KCu2S3 (space group Cmcm)
functional: r²SCAN
bulk modulus B: 33 GPa

Al$_{2}$As$_{2}$O$_{7}$Sr (space group R$\bar{3}$, No. 148)
functional: r²SCAN
modulus of rigidity (G): 30 GPa
tensile modulus: 78 GPa

ZnSO4 (space group F-43m)
functional: the RPA on the bulk modulus (on r2SCAN's orbitals)
bulk modulus in the random-phase approximation: 76.1 GPa

CV$_{3}$Zr (space group Pnma, No. 62)
functional: r²SCAN
magnetization M: 0.00 μB/atom

Bi$_{3}$InSe$_{6}$ (space group R3m, No. 160)
functional: r2SCAN+rVV10
heat of formation: -0.49 eV atom⁻¹

NbO$_{8}$V$_{3}$ (space group Cm, No. 8)
functional: r2SCAN+DMFT at 600 K
relative DMFT spectral weight of the magnetic ions at the poorer gap edge (taken as 0 for no gap or a gap set by a wide band): 25 %

Chevrel-phase Mo$_{6}$PbSe$_{8}$
functional: r²SCAN
density ρ: 7.25 g/cm³
ΔE vs. competing phases: 2 meV per atom
E$_{coh}$: 4.40 eV atom⁻¹
DOS at E$_{F}$: 0.47 per eV per atom
observed: Pb0.5Mo3Se4 (alloy, rhombohedral, R-3): density = 7.44 g/cm³ (calculated from X-ray cell)

CaIrSn$_{2}$ (space group Cmcm, No. 63), (112) face
functional: r²SCAN
surface energy γ: 0.88 J m⁻²

SbS (space group P-3m1)
functional: HSE
theoretical electronic band gap: 0.00 eV

BaSrSi4O4N4 (space group P1)
functional: HSE
theoretical electronic band gap: 5.75 eV

CaGa$_{6}$Rh (space group P4/mmm, No. 123)
functional: r²SCAN
heat of formation: -0.47 eV atom⁻¹

NiH$_{6}$C$_{4}$O$_{6}$ (space group P2$_{1}$/c, No. 14)
functional: r2SCAN+rVV10
density ρ: 2.40 g/cm³
ΔE vs. competing phases: 145 meV per atom
E$_{coh}$: 4.78 eV atom⁻¹

GdPdZn2 (space group Cmcm), (010) surface
functional: r²SCAN
surface energy γ: 1.08 J m⁻²

BaN$_{8}$Si$_{6}$ (space group Imm2, No. 44)
functional: diffusion Monte Carlo on cohesion (with LDA's fixed nodes)
DMC atomization energy per atom: 5.90 eV atom⁻¹

BFeLiO$_{3}$ (space group C2/c, No. 15)
functional: r2SCAN+U
heat of formation: -2.00 eV atom⁻¹

Fe$_{5}$Ge$_{2}$ (space group C2/m, No. 12)
functional: r2SCAN+rVV10
density ρ: 8.16 g/cm³
ΔE vs. competing phases: 56 meV per atom
E$_{coh}$: 4.71 eV atom⁻¹
DOS at E$_{F}$: 0.52 per eV per atom

NbZn$_{2}$ Laves phase
functional: r²SCAN
magnetization M: 0.00 μB/atom

MnNiRhSn (space group F-43m), (110) surface
functional: r²SCAN
surface energy γ: 1.28 J m⁻²

FO$_{6}$SbTa$_{2}$ (space group Imma, No. 74)
functional: r²SCAN
density ρ: 7.03 g/cm³
ΔE vs. competing phases: 166 meV per atom
E$_{coh}$: 6.20 eV atom⁻¹

Gd3SbO7 (space group Cmcm)
functional: r²SCAN
remark: the magnetic order is undecided
magnetization M: 0.00 μB/atom

Hf$_{4}$NO (space group P2$_{1}$/c, No. 14)
functional: r²SCAN
cell volume per atom: 15.3 Å³ per atom

Hf2NbAl (space group Cmcm), (010) surface
functional: r²SCAN
electron work function: 4.56 eV

ZrIrSb (space group F-43m)
functional: HSE
theoretical minimum direct band gap: 2.45 eV
observed: smallest direct gap = 1.9 eV (powder, diffuse reflectance)

pyrite-type N$_{2}$Pd, (110) face
functional: r²SCAN
surface energy γ: 0.34 J m⁻²